DFT results

With r2SCAN+U, we obtain for Cu3F12FeFr2 (space group C2/m, monoclinic) an average volume per atom of 15.4 Å³/atom.
Calculations on LaCoNb2N4 (space group Cmcm) with r2SCAN meta-GGA yield an average volume per atom of 11.7 Å³/atom.
With r2SCAN meta-GGA, we obtain for CuGe4La2Pt3 (space group P-4m2, tetragonal) an average volume per atom of 19.2 Å³/atom.
Calculations on Co4Nb5P4 (space group I4/m, tetragonal) with r2SCAN meta-GGA yield an average volume per atom of 13.2 Å³/atom.
Calculations on Pt2Rh (space group Immm, orthorhombic) with r2SCAN meta-GGA yield an average volume per atom of 14.9 Å³/atom.
With r2SCAN meta-GGA, we obtain for Mg3(SO4)2(OH)2 (space group P43212) an average volume per atom of 10.6 Å³/atom. Measurements on it find a volume of 10.53 Å³/atom (293 K, diffraction).
With r2SCAN+rVV10, we obtain for InNpS6Sr2 (space group P21/c, monoclinic) an average volume per atom of 24.4 Å³/atom.
Calculations on Mg2Sc13 (space group P-1, triclinic) with r2SCAN meta-GGA yield an average volume per atom of 24.6 Å³/atom.
Calculations on FeSnF6·6H2O (space group R-3) with r2SCAN+U+rVV10 yield an average volume per atom of 10.2 Å³/atom. When it is measured, the volume is 10.83 Å³/atom (diffraction).
With r2SCAN meta-GGA, we obtain for AgGa2Pd2Sc (space group P-3m1, trigonal) an average volume per atom of 16.4 Å³/atom.
With r2SCAN+U+rVV10, we obtain for CaCl6MnTl (space group P-3, trigonal) an average volume per atom of 27.2 Å³/atom.
With r2SCAN meta-GGA, we obtain for Ga2In2Sn (space group P4/mbm, tetragonal) an average volume per atom of 23.7 Å³/atom.
With r2SCAN meta-GGA, we obtain for B4CrFe2Mg (space group Pmmm, orthorhombic) an average volume per atom of 9.1 Å³/atom.
Calculations on MoNi15Al4 (space group P4/mmm) with r2SCAN meta-GGA yield an average volume per atom of 11.1 Å³/atom.
Calculations on HfNiCuAl (space group P63mc) with r2SCAN meta-GGA yield an average volume per atom of 14.6 Å³/atom.
With r2SCAN+rVV10, we obtain for CsK2TeF (space group P4/mmm) an average volume per atom of 32.4 Å³/atom.
With r2SCAN meta-GGA, we obtain for Hf3RuZn2 (space group P4/mmm, tetragonal) an average volume per atom of 17.4 Å³/atom.
With r2SCAN meta-GGA, we obtain for Cu12Zn3Ga (space group P4/mmm) an average volume per atom of 12.0 Å³/atom.
Calculations on Co3Ti7 (space group P63mc, hexagonal) with r2SCAN meta-GGA yield an average volume per atom of 15.2 Å³/atom.
With r2SCAN meta-GGA, we obtain for CuIr5Ti6 (space group Immm, orthorhombic) an average volume per atom of 14.8 Å³/atom.
Calculations on Bi5Pt3Te (space group P2/m, monoclinic) with r2SCAN+rVV10 yield an average volume per atom of 26.3 Å³/atom.
With r2SCAN+rVV10, we obtain for AgTeI3 (space group P1) an average volume per atom of 38.5 Å³/atom.
Calculations on Br2Mg3O6Te2 (space group C2/m, monoclinic) with r2SCAN+rVV10 yield an average volume per atom of 17.7 Å³/atom.
Calculations on PtScY (space group P-62m, hexagonal) with r2SCAN meta-GGA yield an average volume per atom of 22.6 Å³/atom.
With r2SCAN meta-GGA, we obtain for Sc4AgS2 (space group Cmcm) an average volume per atom of 19.9 Å³/atom.
Calculations on Cu5Hf2Zn5 (space group Pmmm, orthorhombic) with r2SCAN meta-GGA yield an average volume per atom of 14.1 Å³/atom.
Calculations on Cu2Mg2Rh (space group R-3m, rhombohedral) with r2SCAN meta-GGA yield an average volume per atom of 14.3 Å³/atom.
With r2SCAN meta-GGA, we obtain for SrSc5Al3 (space group P63/mcm) an average volume per atom of 23.1 Å³/atom.
With r2SCAN+U, we obtain for In2UBr2Cl4 (space group C2/m) an average volume per atom of 34.9 Å³/atom.
With r2SCAN meta-GGA, we obtain for LaYPtGa (space group Amm2) an average volume per atom of 24.9 Å³/atom.
Calculations on Ca3GaP (space group Pnma, orthorhombic) with r2SCAN+rVV10 yield an average volume per atom of 27.2 Å³/atom.
With r2SCAN meta-GGA, we obtain for Ca3O13P4 (space group C2/c, monoclinic) an average volume per atom of 12.4 Å³/atom.